Calculated properties

| formula | space group | case | theory | remark | result | experiment |
|---|---|---|---|---|---|---|
| Sr₂YSbO₆ | C2/m, monoclinic | - | MS2 | doubtful: it includes the strain energy of another functional's geometry | ΔEf -2.90 eV per atom | - |
| MgAg₂SiS₄ | I-4, tetragonal | - | r²SCAN | - | static dielectric constant 7.7 | - |
| CaNi₃ZnAl | P2/m, monoclinic | - | LDA | - | volume per atom 13.9 Å^3/atom | - |
| MgHgZn₂Se₄ | P3m1, trigonal | - | PBEsol | without LO-TO splitting | highest Γ-point phonon frequency 303 1/cm | - |
| RbHgScF₆ | P312, trigonal | +2.4% uniaxial strain along [11-20] | r²SCAN | - | computed smallest direct gap 3.991 eV | - |
| TiNiCu | Cmcm, orthorhombic | - | PBEsol | without LO-TO splitting | highest Γ-point phonon frequency 266 1/cm | - |
| BaCa₃Te₄ | P4/mmm, tetragonal | at 2 GPa | DSH | - | computed E_gap 2.53 eV | - |
| lutetium tantalate (LuTaO₄) | P2/c, monoclinic | +2.4% uniaxial strain along [010], other dimensions held | PBEsol | - | lowest optical phonon frequency at Γ (imaginary shown as negative) 75.62 1/cm | - |
| Ca₂SeF₂ | I4/mmm, tetragonal | - | PBEsol | - | polarization-averaged long-wavelength refractive index 2.116; birefringence Δn (ne − no) -0.303 | - |
| skutterudite iridium triantimonide | - | - | r²SCAN | - | cell length a 9.327 Å; theoretical density 9.128 g/cm3; mean nearest-neighbor separation 2.636 Å; shortest bond length from Ir to its first coordination sphere 2.636 Å; distance from Ir to its farthest first-shell neighbor 2.636 Å | a = 9.253 Å, density = 9.35 g/cm³ (skutterudite, 298 K, X-ray density) |
| TiIrNiGe | I-4m2, tetragonal | - | PET-OMat-S (machine-learned potential) | without LO-TO splitting | highest Γ-point phonon frequency 276 1/cm | - |
| CsKAgSb | P2₁/m, monoclinic | - | MACE-MPA-0 (machine-learned potential) | - | bulk modulus B 15 GPa | - |
| MgHgTe₂ | I-42d, tetragonal | at 1 GPa | HSE06 | - | lowest optical phonon frequency at Γ (imaginary shown as negative) 27.48 1/cm | - |
| TaMo5 | P2/m | - | PBEsol | doubtful: it relaxed to a cell whose proportions differ from the given one's by over 8% | near-Fermi-level density of states (DOS, window half-width ≈ 0.2 eV) 0.499 states/eV per atom | - |
| Ag₂ZnTiS₃Te | Cm, monoclinic | - | PBEsol | without LO-TO splitting | highest Γ-point phonon frequency 397 1/cm | - |
| ScInAl₂N₄ | C2/m, monoclinic | +1% biaxial strain in the (001) plane | PBEsol on HSE06 bands + SOC | - | orientation-averaged electron mobility at 300 K 163.8 cm2/V·s; average electron mobility in the strained plane at 300 K 210.0 cm2/V·s; electron mobility μ⊥ (perpendicular to the strained plane, T = 300 K) 71.36 cm2/V·s | - |